Simulation summary

At the r2SCAN level, NaTlZnS2 (C2/m) shows a calculated minimum direct band gap of 2.050 eV.

At the WC level, Ga2Ru (Fddd) (+0.75% (001) biaxial strain) shows an E_strained − E_unstrained of 1.411 meV atom⁻¹ and an avg. in-plane stress (+ = tension) of 2.100 GPa.

According to SCAN, Pb5SSe2Te2 (I4mm) (remark: doubtful: it includes the strain energy of another functional's geometry) has an enthalpy of formation of -0.5 eV/atom.

According to HISS, SrCa3SiGeO8 (C2) has a calculated E_gap of 6.6 eV.

Measurements on TiN (Fm-3m) find a volume of 9.49 Å³/atom (diffraction). At the GFN1-xTB (tight binding) level, titanium mononitride (P-62m) shows a cell volume per atom of 10 Å³ per atom.

At the LDA level, Ga2GeSb2Te7 (P-3m1) shows a density of states within about 0.4 eV of the Fermi energy of 0.347 states/eV per atom.

According to r2SCAN, Ga2NAs (P3m1) (+1% biaxial strain in the (0001) plane, other dimensions held) has a density of states within about 0.2 eV of the Fermi energy of 0.110 states/eV per atom, an intraband plasma frequency ω_p (isotropic average) of 2.264 eV, a basal-plane Drude plasma energy ħω_p of 2.497 eV, an intraband plasma frequency ω_p (E ∥ c) of 1.706 eV, a directionally averaged resistivity–mean free path product of 53.73 10⁻¹⁶ Ω m² and an in-plane ρλ product of 42.75 10⁻¹⁶ Ω m².

According to MACE-MPA-0 (machine-learned potential), YGe2TaO8 (I-4m2) has a frequency of the lowest Γ-point optical mode (negative values denote imaginary frequencies) of 98.07 cm^-1.

At the GFN1-xTB (tight binding) level, In5NP4 (Imm2) shows a θ_D from elastic constants of 264.5 K.

According to HSEsol+SOC, AgCd3Ta6 (Amm2) has a density of states within about 0.2 eV of the Fermi energy of 0.381 states/eV per atom.

According to r2SCAN, manganese gallium oxide (I-4) has a max. Γ phonon freq. (computed cell) of 724.0 cm^-1.

At the OFR2 level, AlCoGe (P4/nmm) shows a cell volume per atom of 14 Å³ per atom.

According to r2SCAN, ZrLu3O (Pm-3m) (remark: without LO-TO splitting) has a maximum zone-center phonon frequency (no LO-TO splitting) of 321 cm^-1.

According to r²SCAN+rVV10, MoNi2 (P6/mmm) has a calculated E_gap of 0.0 eV.

At the MACE-MPA-0+D3(BJ) (machine-learned potential) level, spinel magnesium gallium oxide (Fd-3m) shows a cell volume per atom of 11 Å³ per atom.

According to EAM (force field), Mo9TiTa2 (Immm) has a modulus of rigidity (Hill average) of 105.3 GPa, a VRH-averaged elastic modulus E of 274.6 GPa, a max. Γ phonon freq. (computed cell) of 285.4 cm^-1, a mixing energy relative to TiMo3 and TaMo3 in the Immm structure of 2.047 meV atom⁻¹, a Voigt-Reuss-Hill Poisson ratio ν_VRH of 0.303 and a speed of sound (longitudinal, polycrystalline) of 5.835 km s⁻¹.

At the LDA level, ordered AlAs0.8Sb0.2 (Imm2) shows a direction-averaged hole mass m_h (harmonic mean) of 0.336 m_e.

In experiments on unstrained LiTaO3 (R3c), the electronic permittivity is 4.497 (single crystal, in the basal plane, 300 K, polarized infrared reflectivity) and the refractive index is 2.175 (single crystal, at 589 nm). According to r²SCAN+D3(BJ), LiNbO3-type lithium metatantalate (+1.6% biaxial strain parallel to (10-10), zero out-of-plane strain) has a relative permittivity ε_r (electronic contribution, averaged over directions) of 4.568 and a mean long-wavelength refractive index of 2.137.

According to PET-OMat-S (machine-learned potential), B4P3Sb (P3m1) (+1% uniaxial strain along [1-100], other dimensions held) has a frequency of the lowest Γ-point optical mode (negative values denote imaginary frequencies) of 99.97 cm^-1.

According to PBEsol, InAuCu (Imma) has a frequency of the lowest Γ-point optical mode (negative values denote imaginary frequencies) of -31.34 cm^-1.

At the r2SCAN level, Al2PdPt3Y2 (P3m1) shows a cell volume per atom of 19 Å³ per atom.

According to r2SCAN, AgSrSCl (P4/nmm) (-2.4% strain applied along the [001] axis) has a unit-cell edge length a of 4.478 Å, a c-axis length of 9.133 Å, a ρ of 4.770 g/cm3, a mean NN distance of 2.790 Å, a minimum first-shell coordination distance d_min of S of 2.690 Å and a maximum first-shell S–neighbour separation r_max of 2.690 Å.

According to PET-OMAD-S (machine-learned potential), ordered Sc0.625Al0.375N (Immm) has an enthalpy of formation of -1.7 eV/atom.

According to HSE06, InNiPdTi (F-43m) (remark: without LO-TO splitting) has a maximum zone-center phonon frequency (no LO-TO splitting) of 204 cm^-1.